Computed values

Formula & Space group & System & Functional & Result & experiment \\
\hline
TiHfN$_2$ & No. 129 & - & PET-MAD-S 1.6 (machine-learned potential) & shear modulus (VRH average) 138.9 GPa; VRH-averaged elastic modulus E 346.4 GPa; elastic stiffness coefficient c$_{11}$ 424.9 GPa; elastic stiffness coefficient c$_{12}$ 204.4 GPa; elastic stiffness coefficient c$_{13}$ 88.41 GPa; elastic stiffness coefficient c$_{33}$ 447.5 GPa & - \\
BaS & No. 225 & with the lattice vectors of SrS & MACE-MPA-0+D3(BJ) (machine-learned potential) & shear modulus (VRH average) 31.90 GPa; VRH-averaged elastic modulus E 85.22 GPa; elastic stiffness coefficient c$_{11}$ 217.8 GPa; elastic stiffness coefficient c$_{12}$ 20.95 GPa; elastic stiffness coefficient c$_{44}$ 11.38 GPa; ν$_{VRH}$ 0.336 & - \\
BiNiSe & No. 198 & - & PET-OMAD-S (machine-learned potential) & shear modulus (VRH average) 42.83 GPa; VRH-averaged elastic modulus E 111.6 GPa; elastic stiffness coefficient c$_{11}$ 159.2 GPa; elastic stiffness coefficient c$_{12}$ 62.32 GPa; elastic stiffness coefficient c$_{44}$ 39.45 GPa; ν$_{VRH}$ 0.303 & - \\
Mg$_2$Na & No. 63 & - & PET-OMAD-S (machine-learned potential) & shear modulus (VRH average) 10.61 GPa; VRH-averaged elastic modulus E 27.48 GPa; highest Γ-point phonon frequency of the simulation cell 219.8 cm^-1; ΔE$_{mix}$ vs. P63/mmc Na and P63/mmc Mg 82.91 meV atom⁻¹; ν$_{VRH}$ 0.295; v$_L$ (polycrystal) 4.838 km s⁻¹ & - \\
scheelite-type MoSrO$_4$ & - & - & PET-OMAD-S (machine-learned potential) & shear modulus (VRH average) 32.34 GPa; VRH-averaged elastic modulus E 83.96 GPa; elastic stiffness coefficient c$_{11}$ 115.9 GPa; elastic stiffness coefficient c$_{12}$ 60.39 GPa; elastic stiffness coefficient c$_{13}$ 44.04 GPa; elastic stiffness coefficient c$_{33}$ 99.96 GPa & shear modulus 33 GPa, Young's modulus 87 GPa, C11 119 GPa (ultrasound velocities), C12 62 GPa (ultrasound velocities), C13 44.36 GPa (single crystal), C33 104 GPa (ultrasound velocities) \\
YPtSb & F-43m & - & GGA-PBEsol & shear modulus (VRH average) 53.15 GPa; VRH-averaged elastic modulus E 137.4 GPa; elastic stiffness coefficient c$_{11}$ 179.8 GPa; elastic stiffness coefficient c$_{12}$ 75.79 GPa; elastic stiffness coefficient c$_{44}$ 53.94 GPa & - \\
KI & Fm-3m & - & LDA & shear modulus (VRH average) 7.38 GPa; VRH-averaged elastic modulus E 19.23 GPa; elastic stiffness coefficient c$_{11}$ 40.85 GPa; elastic stiffness coefficient c$_{12}$ 3.85 GPa; elastic stiffness coefficient c$_{44}$ 3.55 GPa & shear modulus 5.8 GPa (polycrystal, 298 K), Young's modulus 14 GPa, C11 27.6 GPa (NaCl structure, single crystal, 298 K, adiabatic, ultrasonic), C12 4.5 GPa (NaCl type, single crystal, 298 K), C44 3.7 GPa (rocksalt) \\
beta-Mg3As2 & P-3m1 & - & PET-OMAD-S (machine-learned potential) & shear modulus (VRH average) 24.57 GPa; VRH-averaged elastic modulus E 64.02 GPa; elastic stiffness coefficient c$_{11}$ 97.12 GPa; elastic stiffness coefficient c$_{12}$ 44.99 GPa; elastic stiffness coefficient c$_{13}$ 29.91 GPa; elastic stiffness coefficient c$_{33}$ 86.04 GPa & - \\
TlKO$_2$ & No. 166 & - & PET-OMAD-S (machine-learned potential) & shear modulus (VRH average) 33.29 GPa; VRH-averaged elastic modulus E 87.40 GPa; elastic stiffness coefficient c$_{11}$ 135.4 GPa; elastic stiffness coefficient c$_{12}$ 74.06 GPa; elastic stiffness coefficient c$_{13}$ 42.21 GPa; elastic stiffness coefficient c$_{33}$ 120.1 GPa & - \\
hexagonal InN & - & +0.5% strain applied along the [0001] axis & GGA-PBEsol & shear modulus (VRH average) 53.94 GPa; VRH-averaged elastic modulus E 142.7 GPa; elastic stiffness coefficient c$_{11}$ 212.2 GPa; elastic stiffness coefficient c$_{12}$ 104.6 GPa; elastic stiffness coefficient c$_{13}$ 86.67 GPa; elastic stiffness coefficient c$_{33}$ 225.9 GPa & InN (P63mc): C11 225 GPa (film, grazing-incidence inelastic x-ray scattering), C13 108 GPa (film, grazing-incidence inelastic x-ray scattering), C33 265 GPa (film, grazing-incidence inelastic x-ray scattering); unstrained InN (wurtzite, P63mc): C12 104 GPa (300 K) \\
WTaTiC$_3$ & No. 107 & - & PET-OMat-S (machine-learned potential) & shear modulus (VRH average) 176.8 GPa; VRH-averaged elastic modulus E 447.1 GPa; elastic stiffness coefficient c$_{11}$ 554.7 GPa; elastic stiffness coefficient c$_{12}$ 234.8 GPa; elastic stiffness coefficient c$_{13}$ 168.5 GPa; elastic stiffness coefficient c$_{33}$ 591.5 GPa & - \\
LaSi$_2$Ge$_2$ & No. 164 & - & MACE-MPA-0 (machine-learned potential) & shear modulus (VRH average) 15.04 GPa; VRH-averaged elastic modulus E 41.82 GPa; elastic stiffness coefficient c$_{11}$ 76.21 GPa; elastic stiffness coefficient c$_{12}$ 68.23 GPa; elastic stiffness coefficient c$_{13}$ 49.00 GPa; elastic stiffness coefficient c$_{33}$ 86.54 GPa & - \\
hexagonal diamond Si & No. 194 & - & PET-OMAD-S (machine-learned potential) & shear modulus (VRH average) 49.81 GPa; VRH-averaged elastic modulus E 125.1 GPa; energy relative to the diamond cubic phase 2.07 meV atom⁻¹; ν$_{VRH}$ 0.256; Vickers hardness H$_V$ from an empirical formula 7.521 GPa; v$_L$ (polycrystal) 8.076 km s⁻¹ & Si (Fd-3m): microindentation hardness 1150 kgf/mm²; Si (cubic, Fd-3m): longitudinal speed of sound 9 km/s; Si (diamond cubic, Fd-3m): Poisson's ratio 0.28 (300 K, (100) orientation); Si (diamond, Fd-3m): shear modulus 67 GPa (298 K, in the (111) plane), Young's modulus 169 GPa (298 K, in the (111) plane) \\
ThCr2Si2-type Zn$_2$BaP$_2$ & - & - & PET-OMAD-S (machine-learned potential) & shear modulus (VRH average) 33.96 GPa; VRH-averaged elastic modulus E 85.40 GPa; elastic stiffness coefficient c$_{11}$ 127.7 GPa; elastic stiffness coefficient c$_{12}$ 25.40 GPa; elastic stiffness coefficient c$_{13}$ 33.29 GPa; elastic stiffness coefficient c$_{33}$ 92.45 GPa & - \\
SiGe & No. 187 & (10-10) plane strained biaxially by -1.2% & GGA-PBEsol & shear modulus (VRH average) 56.35 GPa; VRH-averaged elastic modulus E 139.3 GPa; total energy per atom referenced to zero strain 3.746 meV atom⁻¹; ⟨σ$_∥$⟩ (tension positive) -2.375 GPa; ν$_{VRH}$ 0.236; v$_L$ (polycrystal) 6.380 km s⁻¹ & - \\
tetragonal KHF$_2$ & - & - & PET-OMAD-S (machine-learned potential) & shear modulus (VRH average) 13.82 GPa; VRH-averaged elastic modulus E 35.58 GPa; elastic stiffness coefficient c$_{11}$ 50.54 GPa; elastic stiffness coefficient c$_{12}$ 25.59 GPa; elastic stiffness coefficient c$_{13}$ 13.51 GPa; elastic stiffness coefficient c$_{33}$ 46.80 GPa & - \\
zircon-type LuPO4 & I41/amd & - & GGA-PBEsol & shear modulus (VRH average) 72.13 GPa; VRH-averaged elastic modulus E 187.7 GPa; elastic stiffness coefficient c$_{11}$ 293.9 GPa; elastic stiffness coefficient c$_{12}$ 32.76 GPa; elastic stiffness coefficient c$_{13}$ 104.2 GPa & shear modulus 73.3 GPa (Hill average of elastic constants measured by Brillouin scattering), Young's modulus 192.1 GPa (Hill average of elastic constants measured by Brillouin scattering), C11 320 GPa (Brillouin scattering), C12 36 GPa (Brillouin scattering), C13 115 GPa (Brillouin scattering) \\
zinc-blende BP & F-43m & - & PET-OMAD-S (machine-learned potential) & shear modulus (VRH average) 134.1 GPa; VRH-averaged elastic modulus E 314.1 GPa; elastic stiffness coefficient c$_{11}$ 300.7 GPa; elastic stiffness coefficient c$_{12}$ 88.82 GPa; elastic stiffness coefficient c$_{44}$ 156.9 GPa; ν$_{VRH}$ 0.172 & shear modulus 136 GPa, Young's modulus 362 GPa (polycrystal, nanoindentation), C11 354 GPa (single crystal, picosecond interferometry at room temperature), C12 100 GPa (293 K), C44 160 GPa (293 K), Poisson's ratio 0.19 \\
wurtzite GaN & No. 186 & - & GGA-PBEsol & shear modulus (VRH average) 106.9 GPa; VRH-averaged elastic modulus E 270.1 GPa; elastic stiffness coefficient c$_{11}$ 345.3 GPa; elastic stiffness coefficient c$_{12}$ 129.8 GPa; elastic stiffness coefficient c$_{13}$ 94.19 GPa & shear modulus 120 GPa (isotropic average), Young's modulus 295 GPa (nanoindentation), C11 390 GPa (298 K), C12 145 GPa (single crystal, 300 K), C13 110 GPa (wurtzite, 298 K) \\
cristobalite-type BPO$_4$ & No. 82 & - & GGA-PBEsol & shear modulus (VRH average) 59.66 GPa; VRH-averaged elastic modulus E 132.5 GPa; elastic stiffness coefficient c$_{11}$ 144.4 GPa; elastic stiffness coefficient c$_{12}$ -37.96 GPa; elastic stiffness coefficient c$_{13}$ 43.67 GPa & - \\
RhIr$_3$ & No. 221 & - & PET-OMAD-S (machine-learned potential) & shear modulus (VRH average) 238.3 GPa; VRH-averaged elastic modulus E 587.7 GPa; highest Γ-point phonon frequency of the simulation cell 213.1 cm^-1; ΔE$_{mix}$ vs. Fm-3m Ir and Fm-3m Rh -8.276 meV atom⁻¹; ν$_{VRH}$ 0.233; v$_L$ (polycrystal) 5.810 km s⁻¹ & - \\
rhombohedral NbKO$_3$ & - & - & GGA-PBEsol & shear modulus (VRH average) 46.17 GPa; VRH-averaged elastic modulus E 124.3 GPa; highest Γ-point phonon frequency of the simulation cell 891.0 cm^-1; ν$_{VRH}$ 0.346; v$_L$ (polycrystal) 6.485 km s⁻¹; aggregate shear-wave velocity V$_S$ 3.146 km s⁻¹ & - \\
MoPt2-type Pt$_2$V & - & - & PET-OMAD-S (machine-learned potential) & shear modulus (VRH average) 116.3 GPa; VRH-averaged elastic modulus E 303.8 GPa; ν$_{VRH}$ 0.306; v$_L$ (polycrystal) 4.913 km s⁻¹; aggregate shear-wave velocity V$_S$ 2.596 km s⁻¹; Debye temperature Θ$_D$ from the average sound velocity 357.2 K & - \\
rock-salt NaF & Fm-3m & at 6 GPa & PET-OMAD-S (machine-learned potential) & shear modulus (VRH average) 40.32 GPa; VRH-averaged elastic modulus E 102.2 GPa; elastic stiffness coefficient c$_{11}$ 162.9 GPa; elastic stiffness coefficient c$_{12}$ 28.50 GPa; elastic stiffness coefficient c$_{44}$ 28.28 GPa; ν$_{VRH}$ 0.268 & NaF (Fm-3m) at ambient pressure: shear modulus 30.7 GPa, Young's modulus 76 GPa, C11 108.5 GPa (4.2 K), C12 24.2 GPa (single crystal); NaF (NaCl type, Fm-3m) at ambient pressure: C44 28.22 GPa (single crystal, 300 K, adiabatic); NaF (cubic, Fm-3m) at ambient pressure: Poisson's ratio 0.24 (polycrystal, 293 K) \\